Task: estimate the r2SCAN result for Zn$_{3}$Au$_{2}$Y [P6/mmm].
Answer: electron-phonon resistivity at 300 K 32 uOhm cm

Q: What does r2SCAN give for Zn$_{4}$Ni$_{2}$Y [I4/mmm]?
A: The electron-phonon resistivity at 300 K is 16 uOhm cm.

Q: What does PBEsol give for Co$_{2}$LaB$_{2}$ [I4/mmm] (at 3 GPa)?
A: The electron-phonon resistivity at 300 K is 19 uOhm cm.
Experiment gives Co2LaB2 (I4/mmm) at ambient pressure a resistivity of 70 μΩ cm (polycrystal, 300 K, DC four-probe).

Task: estimate the PBEsol result for Ba2Rh [P-3m1] (on the lattice of Ba2Au).
Answer: electron-phonon resistivity at 300 K 47 uOhm cm

Q: What does PBEsol give for NiAlRu$_{2}$ [Pmm2]?
A: The electron-phonon resistivity at 300 K is 18 uOhm cm.

Q: What does PBEsol give for Al$_{4}$NiRhRu$_{2}$ [Pmm2]?
A: The electron-phonon resistivity at 300 K is 6 uOhm cm.

Q: What does r2SCAN give for Ti6N [Cmmm]?
A: The electron-phonon resistivity at 300 K is 65 uOhm cm.

Task: estimate the r2SCAN result for Al$_{3}$Nb$_{4}$ [P6/mmm].
Answer: electron-phonon resistivity at 300 K 50 uOhm cm

Task: estimate the PBEsol result for Ru$_{3}$HfTaTi [P3m1].
Answer: electron-phonon resistivity at 300 K 21 uOhm cm

Q: What does PBEsol give for Cu$_{4}$RbS$_{3}$ [P4/mmm] (at the lattice parameters of KCu$_{4}$S$_{3}$)?
A: The electron-phonon resistivity at 300 K is 57 uOhm cm.

Task: estimate the PBEsol result for titanium arsenide [P6$_{3}$/mmc] (uniaxially strained by +4.5% along [11-20]).
Answer: electron-phonon resistivity at 300 K 38 uOhm cm

Q: What does PBEsol give for MgTiCu2Ga2 [P-3m1] (on the lattice of MgScCu2Ga2)?
A: The electron-phonon resistivity at 300 K is 15 uOhm cm.